[DFT-LDA] rhombohedral GaVGe₂ (space group R3m): atomic volume = 15.9 A^3/atom
[DFT (PBE)] RbAu3Se2 (space group P-3m1), -0.75% uniaxial strain along [0001]: E(ε) − E(0) = 0.044 meV per atom, σ_uniaxial (tensile > 0) = -0.043 GPa
[DFT (PBEsol)] SrCaHfZrO6 (space group F-43m) (remark: doubtful): harmonic mean of the directional hole effective masses = 1.234 m_e
[DFT (PBE)] rhombohedral MgSiO₃ (magnesium metasilicate) (space group R32), +1.2% [11̄00] uniaxial strain: strain averaged over the two transverse directions = -0.299 %
[PET-MAD-S 1.6 (machine-learned potential)] rocksalt yttrium monosulfide: polycrystalline longitudinal sound velocity = 5.604 km/s, polycrystalline transverse sound velocity = 2.966 km/s, Θ_D (elastic) = 356.8 K; vs observed: longitudinal speed of sound = 5.794 km/s (single crystal, isotropic average of ultrasonic single-crystal elastic constants), transverse speed of sound = 3.181 km/s (single crystal, isotropic average of ultrasonic single-crystal elastic constants), Debye temperature = 358 K (single crystal, calorimetric, low-temperature specific heat)
[DFT (PBEsol)] tetragonal In₅P₄As (space group I4̄): K_0 = 65 GPa
[DFT (PBEsol)] K6OBr4 (space group R-3c): formation energy per atom = -1.65 eV atom⁻¹
[DFT-LDA] Sn5GeSi4 (space group Imm2), -1% biaxial strain in the (001) plane (remark: doubtful: the gap is so narrow that the bands may be inverted): effective mass of electrons = 0.12 m_e
[PW91] NbRu (space group P4/mmm): density of electronic states g(E) within roughly 0.2 eV on either side of the Fermi level = 1.244 states/eV per atom, mean Fermi speed = 4.442 10⁵ m/s
[SevenNet-l3i5 (machine-learned potential)] hexagonal Ta₂Nb₂CN₃ (space group P6̄m2), (0001) in-plane biaxial strain of +1.6%: E(ε) − E(0) = 5.185 meV per atom, mean in-plane stress (negative in compression) = 4.220 GPa
[DFT (PBEsol)] trigonal SiGe (space group P3m1), (112̄0) in-plane biaxial strain of -3%: mean in-plane stress (negative in compression) = -5.257 GPa
[DFT (PBE)] tetragonal Mn₂HF (space group P4̄m2): density of electronic states g(E) within roughly 0.2 eV on either side of the Fermi level = 0.299 states/eV per atom, mean Fermi speed = 3.745 10⁵ m/s, spin polarization ratio near the Fermi energy = -35.08 %
[DFT-LDA] GeSb₂S₄, two-dimensional crystal: average in-plane Young's modulus of the sheet = 101.2 N/m
[vdW-DF-C09] tetragonal CuAl₂ (copper dialuminide) (space group I4/mmm): density of electronic states g(E) within roughly 0.2 eV on either side of the Fermi level = 0.336 states/eV per atom, mean Fermi speed = 11.71 10⁵ m/s
[DFT (PBE)] orthorhombic GeZr₃O₈ (space group C222), in the HfZr₃O₈ lattice: ⟨d_NN⟩ = 2.045 Å, average Ge-site bond length (6 nearest neighbors) = 2.002 Å
[DFT (PBE)] tetragonal Ba₂RuNbO₆ (space group P4/mmm), (001) in-plane biaxial strain of +3%: density of electronic states g(E) within roughly 0.2 eV on either side of the Fermi level = 0.285 states/eV per atom, spin polarization ratio near the Fermi energy = -47.74 %, maximum local spin moment = 1.027 μ_B, E(ε) − E(0) = 23.61 meV per atom, mean in-plane stress (negative in compression) = 8.916 GPa